Simulation summary

| Formula | Symmetry | System | expt. | Method | Result |
|---|---|---|---|---|---|
| β-cristobalite SiO2 | I-42d | - | SiO2 (P42/mnm): optical gap 8.75 eV (single crystal, 290 K, optical absorption threshold) | AM05 | calculated direct gap Eg,dir 5.980 eV |
| Hf2SnSiO8 | Cmm2 | on the lattice of Hf2SnTiO8 | - | LDA+U | calculated direct gap Eg,dir 2.315 eV |
| monoclinic Ca2Ti2SnSiO10 | C2 | +2.25% biaxial strain in the (010) plane, other dimensions held | - | HSE06 | calculated direct gap Eg,dir 4.372 eV; energy relative to the unstrained structure 9.291 meV per atom; direction-averaged in-plane stress σip (positive for tension) 5.072 GPa |
| Hg2Zn2Se3Te | Pm | on the lattice of Cd2Zn2Se3Te | - | HSE06 | calculated direct gap Eg,dir 0.779 eV |
| periclase (MgO) | - | - | band gap 7.8 eV (magnesia) | QSGW | calculated direct gap Eg,dir 8.993 eV |
| orthorhombic MgCd2Se3 | Cmc21 | - | - | MGGAC | calculated direct gap Eg,dir 2.585 eV |
| monoclinic MgSnF6 | C2/m | - | - | rev-vdW-DF2 | calculated direct gap Eg,dir 4.595 eV |
| trigonal Hf3ZrSe8 | P-3m1 | - | - | HSE06 | calculated direct gap Eg,dir 1.844 eV |
| trigonal Al2B2P3As | P3m1 | +3% shear strain between [0001] and [11-20] | - | r2SCAN+D3(BJ) | calculated direct gap Eg,dir 0.568 eV |
| rhombohedral In5PAs4 | R3m | - | - | HISS | calculated direct gap Eg,dir 0.834 eV |
| rhombohedral CaAl2S4 | R-3m | +4.5% shear strain between [1-100] and [0001] | unstrained CaAl2S4 (Fddd): band gap 4.83 eV (single crystal, 13 K, optical absorption) | DD-PBE0 | calculated direct gap Eg,dir 3.276 eV |
| tetragonal Mg3BN3 | P4/mmm | +1% biaxial strain in the (001) plane | - | HSE06 | calculated direct gap Eg,dir 1.396 eV |
| fergusonite LuTaO4 | C2/c | -2.4% biaxial strain in the (001) plane | - | TASK | calculated direct gap Eg,dir 5.168 eV |
| trigonal RbZnGaBr6 | P312 | on the lattice of RbZnInBr6 | - | r2SCAN+D3(BJ)+SOC | calculated direct gap Eg,dir 2.846 eV |
| tetragonal MgLuNO | P4/mmm | on the lattice of MgScNO | - | HSE06 | calculated direct gap Eg,dir 1.580 eV |
| tetragonal RbAgTe | P4/nmm | - | - | TPSSh | calculated direct gap Eg,dir 1.533 eV |
| spinel Mg2GeO4 | - | +3.6% uniaxial strain along [001], other dimensions held | Mg2GeO4 (spinel, Fd-3m): optical gap 5.1 eV (film, spectroscopic ellipsometry) | DD-r2SCANH | calculated direct gap Eg,dir 6.480 eV |
| RbKSe5 | Cm | - | - | LC-ωPBE | calculated direct gap Eg,dir 5.787 eV |
| orthorhombic GeSi9 | Imm2 | - | - | HSE06 | calculated direct gap Eg,dir 1.391 eV |
| orthorhombic Ga3AlP3As | Amm2 | - | - | r2SCAN+SOC | calculated direct gap Eg,dir 1.736 eV |
| hexagonal NaSnAs | P63mc | - | smallest direct gap 0.76 eV (powder, diffuse reflectance) | TM | calculated direct gap Eg,dir 0.686 eV |
| TlGaSSe | P63mc | +3.6% biaxial strain in the (0001) plane | - | HSE06+D3(BJ) | calculated direct gap Eg,dir 0.406 eV; energy relative to the unstrained structure 22.10 meV per atom; direction-averaged in-plane stress σip (positive for tension) 3.236 GPa |
| trigonal YAgSe2 | P3m1 | on the lattice of YAgS2 | - | r2SCAN | calculated direct gap Eg,dir 2.437 eV |
| orthorhombic In3Ga2N5 | Imm2 | - | - | r2SCANh | calculated direct gap Eg,dir 1.064 eV |
| monoclinic La4S2TeSeH4 | C2/m | - | - | MGGAC | calculated direct gap Eg,dir 2.682 eV |
| cubic YPdAs | F-43m | - | - | GW (G0W0 from HSE06) | calculated direct gap Eg,dir 0.754 eV |
| tetragonal BeTe | P42/mnm | - | BeTe (F-43m): smallest direct gap 4.2 eV | HSE06 | calculated direct gap Eg,dir 2.957 eV |
| Sc3In2AlN6 | Amm2 | - | - | DD-r2SCANH+SOC | calculated direct gap Eg,dir 2.124 eV |
| hexagonal La2O3 | P-3m1 | -1.5% uniaxial strain along [11-20] | La2O3 (C-form, Ia-3): optical gap 5.6 eV (film, onset of strong absorption, UV absorption edge) | HSE06 | calculated direct gap Eg,dir 5.450 eV |
| orthorhombic InGa2N3 | Imm2 | +2% biaxial strain in the (100) plane, other dimensions held | - | HSE06 | calculated direct gap Eg,dir 1.592 eV |
| rhombohedral La2PdZnO6 | R-3 | - | - | MN12-SX | calculated direct gap Eg,dir 3.741 eV |
| rhombohedral SrCaNCl | R3m | - | - | r2SCAN | calculated direct gap Eg,dir 2.421 eV |